Q: What does r²SCAN give for orthorhombic Al5S4Se (space group Immm)?
A: The bulk elastic modulus is 69 GPa.

As measured, NiO4W (P2/c) has an ordered moment of 2.25 μB (for Ni, by neutron diffraction, on a single crystal).
Q: What does GGA-PBEsol give for wolframite NiO4W (remark: not the ground state)?
A: The largest local spin magnetic moment μ_spin is 1.528 Bohr magnetons.

Task: estimate the HISS result for Fe2WCSn (space group P4/mmm) (-2% biaxial strain in the (001) plane).
Answer: average DOS within approximately ±0.2 eV of the Fermi level 0.211 states/eV per atom, spin polarisation in the vicinity of the Fermi level -73.85 % and largest local spin magnetic moment μ_spin 2.473 Bohr magnetons

Task: estimate the GGA-PBEsol result for cubic FeGaMnTi (space group P-43m).
Answer: average DOS within approximately ±0.4 eV of the Fermi level 0.793 states/eV per atom, spin polarisation in the vicinity of the Fermi level -70.24 % and largest local spin magnetic moment μ_spin 1.714 Bohr magnetons

Task: estimate the GGA-PBEsol result for monoclinic Ag4AlGa3Se8 (space group C2).
Answer: ΔHf -0.45 eV per atom

Q: What does r²SCAN give for YRh2B2C (space group I4/mmm) (at 5 GPa) (remark: without LO-TO splitting)?
A: The top zone-centre optical mode is 1306 1/cm.

Task: estimate the TM result for CrTe3Se8 (space group P-3m1) (remark: doubtful: it includes the strain energy of another functional's geometry).
Answer: ΔHf -0.14 eV per atom

Q: What does MACE-MPA-0 (machine-learned potential) give for tetragonal CoIr7 (space group I4/mmm)?
A: The bulk elastic modulus is 391 GPa.